Computed values

| Formula | Space group | System | Method | Remark | Result | observed |
|---|---|---|---|---|---|---|
| TaNbN2 | P4/mmm, No. 123 | cell parameters taken from TaNbC2 | PBEsol | doubtful | average v_F 8.107 10⁵ m/s | - |
| L10 PdAu | P4/mmm | - | PET-OMAD-S (machine-learned potential) | - | v_t (polycrystal) 1.508 km/s; Debye temperature Θ_D from the average sound velocity 203.1 K | - |
| rhombohedral Sb | R-3m | - | PBEsol+D3 | doubtful | near-Fermi-level density of states (DOS, window half-width ≈ 0.2 eV) 0.081 states/eV per atom | - |
| AgCuAl2 | P3m1 | - | SevenNet-0 (machine-learned potential) | - | lowest optical-branch frequency at the BZ center (negative for an imaginary mode) 71.70 cm^-1 | - |
| rocksalt magnesium selenide | Fm-3m, No. 225 | - | PET-OMAD-S (machine-learned potential) | without LO-TO splitting | highest phonon wavenumber at q = 0 (without LO–TO splitting) 188 cm^-1 | - |
| wurtzite aluminium nitride | P6_3mc, No. 186 | - | optB88-vdW | - | volume 11 Å3/atom | volume = 10.43 Å³/atom (diffraction) |
| Ta2ZrC3 | I4/mmm, No. 139 | - | PET-OMAD-S (machine-learned potential) | - | G_H 156.7 GPa; E_VRH 395.2 GPa; elastic tensor component C11 471.2 GPa; elastic tensor component C12 243.3 GPa; elastic tensor component C13 105.0 GPa; elastic tensor component C33 626.7 GPa | - |
| MoTiC2 | P-3m1 | - | PBEsol | - | volume 10 Å3/atom | - |
| CaNi2Si2 | I4/mmm, No. 139 | - | PBE+SOC | - | near-Fermi-level density of states (DOS, window half-width ≈ 0.2 eV) 0.583 states/eV per atom | - |
| lithium fluoride | Fm-3m, No. 225 | P = 3 GPa | PBE+D3(BJ) | - | volume 8 Å3/atom | LiF (Fm-3m) at ambient pressure: volume = 8.17 Å³/atom (diffraction) |
| hexagonal close-packed elemental magnesium | - | (10-10)-plane biaxial strain: +4.5% | PBE | - | lowest optical-branch frequency at the BZ center (negative for an imaginary mode) 114.0 cm^-1 | - |
| bcc columbium | - | - | PBEsol | - | compression modulus 185 GPa | bulk modulus = 171 GPa (bcc) |
| WMoGeSi3 | P4mm, No. 99 | - | r2SCAN | - | E_form -0.3 eV atom⁻¹ | - |
| Pd3Cu3Sn2 | P-6m2, No. 187 | - | PBEsol | - | volume 15 Å3/atom | - |
| CuAu-ordered InGaSb2 | P-4m2 | - | PET-OMAD-S (machine-learned potential) | - | G_H 22.69 GPa; E_VRH 57.79 GPa; Γ-point frequency of the computational cell's topmost phonon branch 198.9 cm^-1; enthalpy of mixing ΔH_mix from the F-43m end members GaSb and InSb 14.01 meV/atom; Poisson's ratio (Hill) 0.273; longitudinal sound speed in the polycrystalline material 3.592 km/s | - |
| GaAlSb2 | P-4m2, No. 115 | - | PBEsol | - | lattice parameter a 4.347 Å; c-axis lattice parameter 6.134 Å; volumetric mass density 4.874 g/cm³; avg. NN distance r_NN 2.657 Å | - |
| AgCuAl | P3m1, No. 156 | - | EAM (force field) | - | elastic tensor component C44 32.81 GPa; Poisson's ratio (Hill) 0.360; longitudinal sound speed in the polycrystalline material 4.874 km/s; v_t (polycrystal) 2.282 km/s; Debye temperature Θ_D from the average sound velocity 307.6 K | - |
| SiGe | Pmma | -1.5% biaxial strain in the (001) plane | Tersoff (force field) | - | volume 21 Å3/atom | - |
| molybdenum | Im-3m, No. 229 | - | PBE | - | volume 16 Å3/atom | volume = 15.59 Å³/atom (diffraction) |
| zincite (zinc monoxide) | - | (0001)-plane biaxial strain: -1% | PBEsol | - | volume 12 Å3/atom | unstrained ZnO (P63mc): volume = 11.90 Å³/atom (293 K, diffraction) |
| Ca3PCl3 | Pm-3m | -3% biaxial strain in the (001) plane | PBEsol | - | volume 24 Å3/atom | unstrained Ca3PCl3 (Pm-3m): volume = 26.22 Å³/atom (diffraction) |
| wurtzite zinc monosulfide | - | (0001)-plane biaxial strain: +2.25% | PET-OMat-S (machine-learned potential) | - | volume 21 Å3/atom | unstrained ZnS (P63mc): volume = 19.81 Å³/atom (diffraction) |
| fluorite-type platinum dialuminide | - | +4.5% biaxial strain parallel to (110), zero out-of-plane strain | PBEsol | - | avg. NN distance r_NN 2.616 Å; d_min(Pt–first shell) 2.616 Å; longest Pt–neighbour distance in the first coordination sphere 2.646 Å | - |
| c-boron nitride | - | (001)-plane biaxial strain: -0.5% | PBE0 | - | computed band-gap energy 6.6 eV | unstrained BN (zincblende, F-43m): band gap = 6.4 eV (300 K) |